Calculated properties

1. ErGd2Pt2Al9 [Immm]: PBE+U volume 19.0 Å^3/atom
2. Zr3Ga2 [P4/mbm]: r²SCAN N(E) within ~0.2 eV of EF 1.052 states/eV per atom
3. BAl2PAs2 [Imm2]: GGA-PBE bulk modulus K 86 GPa
4. LiH2OCl [Cmcm]: PBE+D3 electron effective mass m* 0.47 m₀
5. epsilon-titanium monoxide: RPBE computed band-gap energy 0.00 eV
6. layered lithium niobite, biaxially strained by -2% in the (11-20) plane: PET-MAD-S 1.6 (machine-learned potential) E_strained − E_unstrained 7.529 meV/atom, mean in-plane stress σ∥ (positive = tensile) -6.621 GPa
7. Bi2SeTe2, ultrathin sheet: GGA-PBEsol IP 5.41 eV
8. Mo2SSe2Te [P3m1], P3m1 configuration, 27% heteroatomic pairs: r2SCAN+D3(BJ) mass per unit volume 6.745 g/cc, average nearest-neighbour interatomic distance 2.523 Å, lattice parameter a 3.323 Å, unit cell dimension c 26.23 Å
9. SnSi7Ge8 [Cm], -2.4% biaxial strain in the (100) plane: GGA-PBE maximum distance from Ge to its first-shell neighbors 2.629 Å, perpendicular strain ε⊥ along the (100) normal 0.928 %
10. Bi3V3N8 [Pm]: PET-OMat-S (machine-learned potential) isotropic shear modulus μ (Hill approximation) 21.48 GPa, VRH Young's modulus 56.97 GPa, Poisson's ratio νH in the Hill approximation 0.326, speed of sound (longitudinal, polycrystalline) 3.587 km/s, transverse elastic wave velocity in the polycrystal 1.822 km/s, θD from elastic constants 239.5 K
11. CsSnCl2Br [P4/mmm], biaxially strained by +3% in the (001) plane: HSE06@PBE computed band-gap energy 1.45 eV; vs lab value: unstrained CsSnCl2Br (alloy, Pm-3m): band gap = 2.42 eV (diffuse reflectance)
12. MgMnSe2 [P-4m2]: r2SCANh largest single-site spin moment (m_max) 4.422 μB
13. InGaSe2, ultrathin sheet, εxx = +3.2%, other strain components zero, x ∥ shortest lattice vector: GGA-PBE (remark: doubtful) conduction band minimum below the vacuum level 4.66 eV
14. HfTa2Nb2N5 [R3m]: r²SCAN ΔHf -1.21 eV per atom
15. HfSiC2 [P63mc]: SevenNet-0 (machine-learned potential) bulk modulus K 191 GPa
16. potassium hexafluoropalladate(IV) [Fm-3m]: DFT-LDA (remark: doubtful) directionally averaged hole effective mass (harmonic mean) 3.945 m₀
17. hexagonal chromium disilicide, pressurized to 4.5 GPa: DFT-LDA volume 11.2 Å^3/atom; vs lab value: CrSi2 (P6422) at ambient pressure: volume = 12.02 Å³/atom (diffraction)
18. RuNbO4 [Cmmm], at 5 GPa: BLYP magnetic moment per atom 0.06 Bohr magnetons per atom
19. laitakarite (Bi4Se3), biaxially strained by +2% in the (11-20) plane: GFN1-xTB (tight binding) volume 28.1 Å^3/atom; vs lab value: unstrained Bi4Se3 (R-3m): volume = 30.08 Å³/atom (diffraction)
20. skutterudite nickel triphosphide: GGA-PBE ΔHf -0.32 eV per atom; vs lab value: formation enthalpy = -157.8 kJ/mol (298 K, relative to white phosphorus)
21. B2NAs [P3m1]: PET-OMat-S (machine-learned potential) ΔHf 0.16 eV per atom
22. CaZrSn2Si2 [Imm2]: PET-MAD-S 1.6 (machine-learned potential) (remark: doubtful: it relaxed to a cell whose proportions differ from the given one's by over 8%) lowest ω_opt(Γ) (< 0 if imaginary) 27.54 cm^-1
23. AgInI2, sheet, -0.8% uniaxial strain along a shortest lattice vector: GGA-PBE lattice parameter a 4.557 Å, average nearest-neighbour interatomic distance 2.952 Å, thickness d from the bottommost to the topmost atom 5.448 Å, d_min(Ag–first shell) 2.863 Å, maximum distance from Ag to its first-shell neighbors 3.094 Å
24. InGaPSb [Pmm2], biaxially strained by -0.8% in the (001) plane: CHGNet 0.3.0 (machine-learned potential) (remark: doubtful: it relaxed to a cell whose proportions differ from the given one's by over 8%) volume 27.2 Å^3/atom